First-principles data

Compound  Symmetry  Case  Theory  Remark  Average volume per atom [Å³/atom]  expt.
C₈H₂F₄Se₄  C2/m, no. 12  at 4.5 GPa  r²SCAN+D3(BJ)  -  14.4  -
Y₆C₂N  C2/m, no. 12  +3% biaxial strain in the (010) plane  DFT (PBEsol)  -  22.5  -
GdCuSTe  R3̄m, no. 166  -0.5% uniaxial strain along [0001]  PET-OMat-S (machine-learned potential)  -  24.2  -
beta-CuCNS  P6₃mc, no. 186  -4.5% uniaxial strain along [11-20]  r2SCAN meta-GGA  -  16.6  unstrained CuCNS (Pbca): volume 16.53 Å³/atom (diffraction)
Nb₂VN₃  Cm, no. 8  +2.4% uniaxial strain along [100]  DFT (PBEsol)  -  9.9  -
Hg3SnSeTe3  R3m  -  MACE-MPA-0 (machine-learned potential)  -  28.9  -
Kr  P6₃/mmc, no. 194  at 2 GPa  DFT-LDA  -  32.0  -
ordered HfTe₀.₂₅Se₀.₇₅  P1, no. 1  -  r2SCAN meta-GGA  -  20.3  -
In₆N₅As  P31m, no. 157  -0.8% uniaxial strain along [11-20]  DFT (PBEsol)  -  17.1  -
BaPtBiO₆  P3̄1c, no. 163  -  SevenNet-l3i5 (machine-learned potential)  -  17.1  -
Nb3SnS5Se3  P3m1  at 0.5 GPa  GFN1-xTB (tight binding)  doubtful: it relaxed to a cell whose proportions differ from the given one's by over 8%  16.9  -
Ba₂CaReO₆  I4/m, no. 87  -  SCAN+rVV10  -  14.5  volume 14.56 Å³/atom (diffraction)
Au2AlInO4  R-3m  -  N12  -  12.7  -
ordered Cd₀.₃₇₅Mg₀.₆₂₅Te  R3m, no. 160  -  r2SCAN meta-GGA  -  34.3  -
YSbSe₃  Cc, no. 9  -  DFT (PBEsol)  -  25.3  -
SrCaNI  P6₃mc, no. 186  -  r2SCAN meta-GGA  -  24.9  -
Ir₃Si  I4/mcm, no. 140  +1.5% biaxial strain in the (001) plane  r2SCAN meta-GGA  -  14.0  -
ordered AlP₀.₂As₀.₄Sb₀.₄  I4̄m2, no. 119  -  r2SCAN meta-GGA  -  24.9  -
Ag₂InBiI₆  R3, no. 146  -  r2SCAN meta-GGA  -  41.4  -
RuAgPtNiAl4  Pmmm  -  HSE06 hybrid DFT  -  13.7  -
ordered Mg₀.₅Hg₀.₂₅Zn₀.₂₅S  Cm, no. 8  -3% biaxial strain in the (010) plane  DFT (PBEsol)  -  21.7  -
Pb₄CdSe₅  I4/mmm, no. 139  -  AM05  -  27.6  -
ordered LiSn₀.₅Ge₀.₅S₂  Cm, no. 8  -0.5% biaxial strain in the (100) plane  LAK  -  22.4  -
EuNi₄Sb₂  R3̄m, no. 166  -  DFT (PBEsol)  -  16.8  -